compound, symmetry, functional, bulk modulus B [GPa], measured
Y2O2(O2), #152, r2SCAN, 155, -
Ti3OsB4, #47, r2SCAN, 267, -
Hf2WC3, #194, r2SCAN, 295, -
V2ReCo, Fm-3m, r2SCAN, 248, -
ZrGa3, #139, r2SCAN, 109, -
Sc3MgN, #221, r2SCAN, 96, -
C15 HfV2, #227, PBEsol, 156, bulk modulus = 117 GPa (sound velocity)
CaHf3N4, #166, r2SCAN, 225, -
Hf2ZrAlC2, P63/mmc, r2SCAN, 159, -
TiO2(B), -, r2SCAN, 199, "TiO2 (rutile, P42/mnm): bulk modulus = 211 GPa"
YMgIr, P-62m, r2SCAN, 100, -
HfRe3CoIr3, P-6m2, r2SCAN, 301, -
HfTa3Ni3Al5, #8, PBEsol, 178, -
ScTi14Re5OsB18, Amm2, PBEsol, 258, -
NaTa2Mo2C4F, #129, r2SCAN, 192, -
TlCuTiTe3, #11, r2SCAN, 32, -
Y2InGe2, #127, r2SCAN, 74, -
Ca2IrTaO6, #14, PBEsol, 191, -
Ca2PbO4, #55, r2SCAN, 118, -
MgZr3N, #221, r2SCAN, 133, -
YHfZr7Al3, P21/m, r2SCAN, 95, -
V2SiO4, #227, r2SCAN, 207, -
Zn4SiP4, #115, r2SCAN, 84, -
Pt3Ge2, #63, r2SCAN, 188, -
YAl, Pm-3m, r2SCAN, 66, -
Mn3Ni4Al, Im-3m, r2SCAN, 157, -
Y3Si2Te2, #187, r2SCAN+rVV10, 75, -
coesite (SiO2), #15, r2SCAN, 105, bulk modulus = 101 GPa (coesite)
Hf2GaN, #194, r2SCAN, 172, -
YB2C4, #63, PBEsol, 174, -
NaCuTa2O6, #137, r2SCAN, 187, -
ZrCo2Si2, #139, r2SCAN, 200, -